Simulation summary

compound & symmetry & system & theory & result & measured \\
\hline
Na2FeF5 & C2/c & - & r2SCAN+U & crystallographic density D$_x$ 3.08 g/cc; energy above the lowest-energy combination of other phases 11 meV per atom & - \\
SrZnB2O5 & C2 & (201) surface & DFT-r2SCAN & surface energy 0.8 J/m2 & - \\
monoclinic strontium aluminate & P2$_1$ & - & Boltzmann equation in the hybrid HSE06 & wave-like tunneling fraction of κ$_L$ at 300 K from the Boltzmann transport equation with HSE06 22.59 %; ratio of maximum to minimum directional lattice thermal conductivity at 300 K from the Boltzmann transport equation with HSE06 1.19; LTC in the most thermally resistive direction at 300 K from the phonon Boltzmann equation at the HSE06 level 2.33 W/mK; HSE06 mean relative line width of the phonon modes at 300 K from the Peierls-Boltzmann equation 2.38 %; average lattice thermal conductivity at 300 K (HSE06) 2.6 W/mK & - \\
tetragonal Rb$_2$V$_3$O$_8$ & P4bm & - & harmonic phonons (r2SCAN+U, with PBEsol+U's Born charges) & lowest optical phonon frequency at Γ from r2SCAN+U (negative if imaginary) 35 cm-1; average phonon frequency (r2SCAN+U) 361 cm-1; r2SCAN+U ZPE 67.2 meV per atom; highest lattice vibrational frequency from r2SCAN with a Hubbard U correction 1051 cm-1; RMS displacement of O along one axis at 0 K (r2SCAN+U) 0.0691 Å; r2SCAN+U mean force constant of O 252 N/m & - \\
monoclinic tin(IV) selenide & P2$_1$/c & - & a photodiode's simulation (drift-diffusion, with HSE06's gap and AMSET on r2SCAN's bands) & photodiode 3 dB bandwidth 8.60 GHz; product of 3 dB bandwidth and QE 8.60 GHz; photocurrent density at saturation 569.7 A/cm²; photodiode quantum efficiency (QE) at 213 nm 100 % & - \\
tetragonal Fe$_{15}$GaGe$_4$ & P4/mmm & - & DFT-r2SCAN & crystallographic density D$_x$ 8.13 g/cc; energy above the lowest-energy combination of other phases 0 meV per atom; crystal binding energy relative to isolated atoms 4.50 eV per atom; DOS at E$_F$ 0.38 per eV per atom & - \\
hexagonal Y$_3$Zr$_2$Sb$_3$ & P6$_3$/mcm & - & DFT-r2SCAN & ΔH$_f$ -1.0 eV per atom & - \\
hexagonal LuZnSn & P6$_3$/mmc & - & DFT-r2SCAN & net magnetic moment μ 0.0 Bohr magnetons per atom & - \\
RuBe4 & Cmcm & (130) surface & DFT-PBEsol & surface energy 2.4 J/m2 & - \\
orthorhombic Nb$_{13}$In$_3$ & Amm2 & - & DFT-r2SCAN & electrical resistivity of a square nanowire 8 nm wide at 300 K (r2SCAN, with any SOC correction) 81.0 μΩ-cm; r2SCAN Drude scattering time τ of electrons at 300 K, including any SOC correction 5.2 fs; ρ$_{ph}$(77 K) from Ziman's formula (r2SCAN, with any SOC correction) 14.31 μΩ-cm; Drude plasma energy at the r2SCAN level, with any correction for the spin-orbit interaction 3.32 eV; phonon-limited TCR at 300 K 0.357 % per K; resistivity anisotropy ρ$_{max}$/ρ$_{min}$ (r2SCAN, with any spin-orbit correction) 1.53 & - \\
orthorhombic Cs$_6$Ni$_5$F$_{16}$ (111) surface & Cmce & - & DFT-r2SCAN & surface energy 0.3 J/m2 & - \\
triclinic BaY$_2$Si$_2$O$_7$F$_2$ & P-1 & - & DFT-r2SCAN & ΔH$_f$ -3.7 eV per atom & - \\
Ti2SnN & P63/mmc & - & DFT-r2SCAN & transport spin polarization (negative if minority spins dominate) 0.00 %; min. plasma freq. over all directions 3.36 eV; maximum directional plasma frequency ω$_p$,max 5.71 eV; ρλ figure of merit 10.2 10⁻¹⁶ Ω m²; resistivity times electron mean free path along the axis where the product is smallest 7.9 10⁻¹⁶ Ω m²; resistivity × electron MFP, worst axis 24.6 10⁻¹⁶ Ω m² & - \\
rhombohedral YBiSe$_3$ & R3m & - & DFT-HSE06 & theoretical energy gap 1.7 eV & - \\
tetragonal Nb$_5$Se$_4$ & I4/m & - & DFT-PBEsol & line resistivity at 8 nm linewidth and 300 K (square cross-section) 81.9 μΩ-cm & - \\
monoclinic Sc$_6$Sb$_5$Te & C2/m & - & r2SCAN+rVV10 & G-modulus 44 GPa; Young's modulus E 110 GPa & - \\
Cu4Te5S & Pmmn & - & DFT-r2SCAN & bulk modulus K 60 GPa & - \\
rocksalt lanthanum nitride & - & - & DFT-r2SCAN & bulk modulus K 132 GPa & bulk modulus = 135.5 GPa (powder, high-pressure XRD) \\
monoclinic Cu$_2$HgSiTeS$_3$ & Cm & - & r2SCANh & ΔH$_f$ -0.4 eV per atom & - \\
CoRhS4 & P21/c & - & DFT-r2SCAN & maximum magnetic moment on an individual atom 1.62 μB; μ$_{0M}$ 0.26 T; Fermi-level spin polarization magnitude 72 %; FM stabilisation energy against the most favourable competing order 20 meV per magnetic atom & - \\
orthorhombic YRu$_2$Al$_{10}$ (001) surface & Cmcm & - & DFT-r2SCAN & surface energy 1.4 J/m2 & - \\
hexagonal Sc$_3$Zr$_2$Sb$_3$ & P6$_3$/mcm & - & r2SCAN+rVV10 & G-modulus 52 GPa; Young's modulus E 132 GPa & - \\
Bi2Si3O9 & P63/m & - & HSE06, with r2SCAN's spin-orbit correction & theoretical photodiode band gap 4.72 eV & - \\
V2Cr2C3 & C2/m & - & DFT-r2SCAN & theoretical energy gap 0.0 eV & - \\